Computed values

According to DFT (PBEsol), PbMgS₂ in P4/mmm has a volume of 22.2 Å³ per atom. According to MACE-MPA-0 (machine-learned potential), InTi₂C MAX phase has a volume of 15.3 Å³ per atom. At the r2SCAN meta-GGA level, L21 AlCu₂Hf shows a volume of 14.6 Å³ per atom. At the GFN1-xTB (tight binding) level, B₂PN in Cm shows a volume of 8.9 Å³ per atom. According to DFT-LDA, face-centered cubic gold (P = 3 GPa) has a volume of 16.3 Å³ per atom. In the lab, Au (Fm-3m) at ambient pressure shows a volume of 16.96 Å³/atom (diffraction). At the PET-OMAD-S (machine-learned potential) level, hexagonal molybdenum phosphide (-1.5% uniaxial deformation along [11̄00]) shows a volume of 14.0 Å³ per atom. When unstrained MoP (P-6m2) is measured, the volume is 14.35 Å³/atom (diffraction). According to DFT (PBEsol), platinum(II) sulfide (PtS) in P4₂/mmc (under biaxial strain of -3% in the (001) plane) has a volume of 17.6 Å³ per atom. In experiments on unstrained PtS (P42/mmc), the volume is 18.36 Å³/atom (diffraction). According to r2SCAN meta-GGA, InScN₂ in P4/mmm ((1,1) superlattice) has a volume of 12.1 Å³ per atom. According to rSCAN, Pb in Fm-3m has a volume of 31.1 Å³ per atom. As measured, it has a volume of 30.32 Å³/atom (diffraction). According to PET-MAD-S 1.6 (machine-learned potential), In₂BAs₃ in I4̄m2 has a volume of 22.8 Å³ per atom. According to PBEsol+D3(BJ), TlNaO₂ in R3̄m (under biaxial strain of -1% in the (0001) plane) has a volume of 13.1 Å³ per atom. According to PET-OMat-S (machine-learned potential), AlGaN₂ in P4/mmm (-0.75% uniaxial deformation along [110]) has a volume of 9.1 Å³ per atom.